First-principles data

Bi2MgTe4 in R-3m | HSE06 with spin-orbit coupling | ΔEg (smallest vertical gap minus band gap, HSE06 with SOC) 0.00 eV | Eg(HSE06) − Eg(HSE06+SOC) 1.06 eV
1T-GeI2 | HSE06 hybrid DFT | theoretical energy gap 2.58 eV [lab value: band gap = 2.59 eV (optical measurement)]
Sr2HfReO6 in Pmc21 | r2SCAN meta-GGA | E_f -2.98 eV per atom
spinel MnCr2O4 | GGA-PBE | largest atom-resolved magnetic moment 3.79 Bohr magnetons | saturation magnetisation μ_0M_s 0.00 T | energy by which FM order is favored over the best competing order -83 meV per magnetic atom [lab value: saturation moment per atom = 0.171 μB (spinel)]
KCrVF6 in Cmc2_1 | r2SCAN+U | E_f -3.02 eV per atom
HfBBi in P-3m1 | r2SCAN+D4 | mass density 11.62 g cm⁻³ | N(EF) 0.24 per eV per atom
Ti2Cu4Sn3 in P3m1 | r2SCAN meta-GGA | modulus of rigidity (G) 32 GPa | Young's modulus (Y) 88 GPa
perovskite CsCaH3 in Pm-3m | r2SCANh | theoretical energy gap 4.32 eV
K2UReO6 in Fm-3m | r2SCAN meta-GGA | magnetic moment per atom 0.30 μ_B/atom
alpha-SeO2, temperature: 300 | Boltzmann equation in PET-MAD, on a structure that the potential relaxed and DFT didn't | isotropic average of the lattice thermal conductivity κl at 300 K from MLP-based BTE calculations 1.97 W/mK | κL along the highest-κL direction (BTE, MLIP, 300 K) 3.48 W/mK | lowest principal lattice thermal conductivity (LTC) at 300 K from a phonon BTE calculation with a machine learning potential (MLP) 1.21 W/mK | κL anisotropy (max/min) at 300 K from the phonon BTE with an ML potential 2.87 | average isotopically pure lattice thermal conductivity at 300 K (BTE, machine-learning potential) 1.98 W/mK | mean relative phonon linewidth at 300 K (BTE, machine-learning potential) 3.5 %
RuB in I41md | r2SCAN meta-GGA | modulus of rigidity (G) 181 GPa | Young's modulus (Y) 458 GPa
Rb2Co2O5 in C2/m | r2SCAN+U | cell volume per atom 15.3 A^3/atom